{"formula": "tetragonal AgBa2(110) surface", "sg": "#139", "case": "11.5 Å thick film", "xc": "PBEsol", "surface formation energy [J/m^2]": 0.43}
{"formula": "germanium monotelluride", "case": "isolated sheet", "xc": "r2SCAN", "lattice parameter a [Å]": 4.024, "geometric thickness (center to center of the outermost atoms) [Å]": 4.834}
{"formula": "hexagonal Al3Ir", "sg": "#194", "case": "Mo at the Ir position, Mo doping level: 25%", "xc": "r2SCAN", "density of electronic states g(E) within roughly 0.4 eV on either side of the Fermi level [states/eV per atom]": 0.234}
{"formula": "orthorhombic Ag5Al3Sr2", "sg": "#21", "case": "Li at the Ag position (site 4 of 4), 1/15 substitution", "xc": "PBEsol", "lattice parameter a [Å]": 6.153, "lattice constant b [Å]": 6.176, "c-axis lattice parameter [Å]": 11.46, "avg. dopant–NN distance (5 neighbors) [Å]": 2.616, "per-atom volume change ΔV/V0 [%]": -0.036}
{"formula": "tetragonal AgGaPd2", "sg": "#123", "xc": "HSE06", "computed band gap [eV]": 0.00}
{"formula": "monoclinic B4CoNi3", "sg": "#8", "xc": "MACE-MPA-0 (machine-learned potential)", "bulk modulus B [GPa]": 258}
{"formula": "FeB-type lanthanum monosilicide(001) surface", "sg": "#62", "case": "12.0 Å thick film", "xc": "PBEsol", "density of electronic states g(E) within roughly 0.2 eV on either side of the Fermi level [states/eV per atom]": 0.940}
{"formula": "Sr3PdSn3Bi2", "case": "(10-10) film, about 14 Å thick (on the ordered crystal's own axes), with Eu for the outermost Sr", "xc": "PBEsol", "total magnetic moment per atom [Bohr magnetons per atom]": 0.77}
{"formula": "Hf2Zr3Se10", "sg": "C2/m", "case": "sheet, 1 layer", "xc": "rVV10", "cleavage energy [J/m^2]": 0.40}
{"formula": "rhombohedral BaNi4O8", "sg": "#166", "case": "Mn at the Ni position (site 1 of 2), 1/8 substitution", "xc": "PBEsol", "substitution energy [eV]": -2.89}
{"formula": "Hf7PdN8", "sg": "Cm", "case": "close pair", "xc": "PBEsol", "remark": "doubtful", "pair interaction energy (negative = attractive) [eV]": -0.481}
{"formula": "rhombohedral Be3STe3Zn", "sg": "#160", "xc": "PBEsol", "Hill-averaged shear modulus GH [GPa]": 38.41, "aggregate Young's modulus Y (VRH) [GPa]": 95.95, "mixing enthalpy with respect to P-43m Be3ZnTe4 and P-43m Be3ZnS4 [meV per atom]": 58.79, "polycrystalline Poisson's ratio ν (Hill average)": 0.249, "longitudinal sound speed in the polycrystalline material [km/s]": 4.823, "transverse sound velocity vt of the polycrystalline aggregate [km/s]": 2.788}
{"formula": "Cu5Rh", "case": "(010) thin film, around 7 angstroms thick, outermost copper swapped out for silver", "xc": "r2SCAN", "work function Φ [eV]": 4.49}
{"formula": "rhombohedral Co6V7", "sg": "#166", "xc": "MEAM (force field)", "remark": "without LO-TO splitting", "highest-frequency Γ mode without LO–TO splitting [cm⁻¹]": 340}
{"formula": "monoclinic Cu2Ga9Sc3", "sg": "#12", "xc": "vdW-DF2", "density of electronic states g(E) within roughly 0.4 eV on either side of the Fermi level [states/eV per atom]": 0.371}
{"formula": "Cu5Al4", "sg": "I4/mmm", "case": "Ni substituting for Cu (next to 4 Al and 8 Cu), 1 in 15", "xc": "r2SCAN", "density of electronic states g(E) within roughly 0.4 eV on either side of the Fermi level [states/eV per atom]": 0.252}
{"formula": "BaSrPd2P2", "sg": "P-3m1", "case": "S substituting for P, 1 in 8", "xc": "PBEsol", "remark": "doubtful", "density of electronic states g(E) within roughly 0.4 eV on either side of the Fermi level [states/eV per atom]": 0.523}
{"formula": "monoclinic C2Nb2V(001) surface", "sg": "#12", "case": "5.5 Å thick film", "xc": "r2SCAN+D3(BJ)-ATM+SOC", "density of electronic states g(E) within roughly 0.2 eV on either side of the Fermi level [states/eV per atom]": 0.689}
{"formula": "hexagonal ordered Ba0.5Ca0.5S(11-20) surface", "sg": "#194", "case": "10.4 Å thick film", "xc": "HISS", "computed direct gap Eg,dir [eV]": 3.291}
{"formula": "rhombohedral InO3V", "sg": "#161", "xc": "TM", "total magnetic moment per atom [Bohr magnetons per atom]": 0.40}
{"formula": "orthorhombic Br2Cl2Cs2I2Sn", "sg": "#69", "xc": "PET-OMAD-S (machine-learned potential)", "highest Gamma-point phonon wavenumber of the calculated cell [cm⁻¹]": 272.4, "mixing enthalpy with respect to I4/mmm Cs2SnBr4I2 and I4/mmm Cs2SnCl4I2 [meV per atom]": 2.457}
{"formula": "L12 Fe3Ga", "sg": "Pm-3m", "case": "Ag substituting for Fe, 1 in 24", "xc": "PBEsol", "density of electronic states g(E) within roughly 0.4 eV on either side of the Fermi level [states/eV per atom]": 0.656, "degree of spin polarisation around EF [%]": -26.62, "total spin moment ms of the cell [μ_B]": 52.54, "largest local spin magnetic moment μ_spin [μ_B]": 2.402}
{"formula": "triclinic CaS4Sb2", "sg": "#1", "case": "Bi at the Sb position (site 3 of 4), 1/8 substitution", "xc": "mBEEF", "computed widest band gap in the vicinity of the Fermi level [eV]": 2.030, "computed gap between the highest occupied and lowest unoccupied levels [eV]": 2.030}
{"formula": "Pt9Zn2Sn", "sg": "P4/mmm", "case": "Al substituting for Pt (site 2 of 4), 1 in 18", "xc": "HSE06", "density of electronic states g(E) within roughly 0.4 eV on either side of the Fermi level [states/eV per atom]": 0.421}
{"formula": "tetragonal B2Mo5P", "sg": "#140", "measured": "Debye temperature 501 K (tetragonal Cr5B3 type, ceramic, calorimetric, heat capacity)", "xc": "PET-OMat-S (machine-learned potential)", "C44 [GPa]": 124.1, "polycrystalline Poisson's ratio ν (Hill average)": 0.317, "longitudinal sound speed in the polycrystalline material [km/s]": 6.834, "transverse sound velocity vt of the polycrystalline aggregate [km/s]": 3.540, "θD from the mean sound velocity [K]": 508.9}
{"formula": "Ta3NbMn2", "sg": "P4/mmm", "case": "(110) surface, 8.7 Å film", "xc": "r2SCAN", "average nearest-neighbour interatomic distance [Å]": 2.581, "film thickness measured between the outermost atomic centers [Å]": 6.841, "shortest interatomic distance d_min [Å]": 2.457}
{"formula": "rhombohedral Al5Mo", "sg": "#167", "case": "Cd at the Mo position, 1/8 substitution", "xc": "r2SCAN", "lattice parameter a [Å]": 4.909, "c-axis lattice parameter [Å]": 26.53, "avg. dopant–NN distance (12 neighbors) [Å]": 2.873, "per-atom volume change ΔV/V0 [%]": 1.530}
{"formula": "orthorhombic MoO6TeZn", "sg": "#18", "case": "isolated sheet, 2L", "xc": "rVV10", "computed direct gap Eg,dir [eV]": 2.946}
{"formula": "rutile germania", "case": "Be at the Ge position, 1/8 substitution", "xc": "r2SCAN", "lattice parameter a [Å]": 4.398, "c-axis lattice parameter [Å]": 2.848, "avg. dopant–NN distance (6 neighbors) [Å]": 1.853, "per-atom volume change ΔV/V0 [%]": -1.356}
{"formula": "orthorhombic In6NPSb4", "sg": "#25", "case": "neutral In vacancy (next to 2 N), 24-site supercell, all Δμ = 0 relative to the elemental phases", "xc": "SCAN+rVV10", "remark": "doubtful: it includes the strain energy of another functional's geometry", "defect formation enthalpy ΔHf [eV]": 2.36}
{"formula": "monoclinic GeO6Si2", "sg": "#15", "xc": "MACE-MPA-0 (machine-learned potential)", "cell volume per atom [Å³/atom]": 15.0}
{"formula": "NaCuAgPS4", "sg": "I-4", "xc": "BEEF-vdW", "formation energy [eV/atom]": -0.51}